First-principles data

Au2WS4 (I-42m) was studied in rev-vdW-DF2 (remark: without LO-TO splitting), where its highest Γ-point phonon frequency equals 421 1/cm. MnTe2 (P63mc) was studied in rev-vdW-DF2, where its cell volume per atom equals 25.3 A^3/atom. Experiment gives MnTe2 (Pa-3) a volume of 27.89 Å³/atom (diffraction). MgTaRh2 (P4/mmm) was studied in SevenNet-0 (machine-learned potential) (remark: doubtful: it relaxed to a cell whose proportions differ from the given one's by over 8%; without LO-TO splitting), where its highest Γ-point phonon frequency equals 212 1/cm. ScPd6In2 (P-62m) was studied in PET-MAD-S 1.6 (machine-learned potential), where its cell volume per atom equals 16.7 A^3/atom.